DFT results

* PdAu3Cu2In3 in P-62m: DFT-r2SCAN unit-cell edge length a 7.628 angstrom, lattice parameter c 3.084 angstrom
* HfS3 in P21/m, Al incorporated on the Hf sublattice (Al_Hf), 1 of 8 replaced: r²SCAN+D3(BJ) unit-cell edge length a 5.074 angstrom, lattice parameter b 3.605 angstrom, lattice parameter c 9.086 angstrom, average distance from the impurity site to the 8 nearest atoms 2.704 angstrom, relative change in volume per atom 1.249 %
* triclinic CaGe2O5: DFT-HSE06 unit-cell edge length a 5.454 angstrom, lattice parameter b 5.517 angstrom, lattice parameter c 6.905 angstrom [observed: c = 6.862 Å (powder X-ray diffraction, on the paper's own axes)]
* La2RhBi4 in P-4m2: DFT-r2SCAN unit-cell edge length a 4.651 angstrom, lattice parameter c 9.925 angstrom
* ordered Cs0.5Rb0.5S in Imm2: DFT-HSE06 unit-cell edge length a 5.128 angstrom, lattice parameter b 7.197 angstrom, lattice parameter c 8.858 angstrom
* Cu2Al3 in P-3m1, Zr incorporated on the Cu sublattice (Zr_Cu), 1 of 18 replaced: DFT-r2SCAN unit-cell edge length a 4.154 angstrom, lattice parameter c 5.069 angstrom, average distance from the impurity site to the 11 nearest atoms 2.773 angstrom, relative change in volume per atom 3.384 %
* Pd9AgBi2 in P4/mmm, Co incorporated on the Pd sublattice (Co_Pd) (site 2 of 4), 1 of 18 replaced: DFT-r2SCAN unit-cell edge length a 4.043 angstrom, lattice parameter c 12.16 angstrom, average distance from the impurity site to the 12 nearest atoms 2.874 angstrom, relative change in volume per atom -0.310 %
* Li3TbBi2 in P-3m1: DFT-PBEsol unit-cell edge length a 4.625 angstrom, lattice parameter c 7.201 angstrom, ρ_calc 7.441 g/cc, mean nearest-neighbour distance 2.862 angstrom, shortest interatomic distance 2.770 angstrom [observed: a = 4.617 Å (single crystal, 200 K, single-crystal X-ray diffraction)]
* Cd2OSe in Cmc21: DFT-r2SCAN unit-cell edge length a 3.767 angstrom, lattice parameter b 13.79 angstrom, lattice parameter c 6.261 angstrom, ρ_calc 6.529 g/cc, mean nearest-neighbour distance 2.311 angstrom, shortest interatomic distance 2.150 angstrom
* Ti2Ni in Fd-3m, Ag incorporated on the Ni sublattice (Ag_Ni), 1 of 8 replaced: DFT-r2SCAN unit-cell edge length a 11.34 angstrom, average distance from the impurity site to the 12 nearest atoms 2.786 angstrom, relative change in volume per atom 2.509 %
* HfO2 in P42/nmc, W substituting for Hf, 25% W: DFT-HSE06 unit-cell edge length a 3.556 angstrom, lattice parameter c 5.091 angstrom, relative change in volume per atom -2.942 %
* SnZnSSe, 2D sheet: DFT-r2SCAN unit-cell edge length a 3.877 angstrom, thickness t measured between outermost atomic centres 4.898 angstrom
* half-Heusler ZrNiBi: DFT-r2SCAN unit-cell edge length a 6.240 angstrom
* ordered In0.6Ga0.4N in Imm2: DFT-r2SCAN unit-cell edge length a 3.374 angstrom, lattice parameter b 16.93 angstrom, lattice parameter c 4.825 angstrom
* paramelaconite (Cu4O3), N incorporated on the O sublattice (N_O) (site 1 of 2), 8.33% N substitution: DFT-r2SCAN unit-cell edge length a 5.801 angstrom, lattice parameter c 9.807 angstrom, average distance from the impurity site to the 4 nearest atoms 1.865 angstrom, relative change in volume per atom -0.481 %
* Co7Ga3 in C2/m: DFT-r2SCAN unit-cell edge length a 12.12 angstrom, lattice parameter b 4.018 angstrom, lattice parameter c 4.939 angstrom, ρ_calc 8.932 g/cc, mean nearest-neighbour distance 2.432 angstrom, conventional-cell β 106.0 °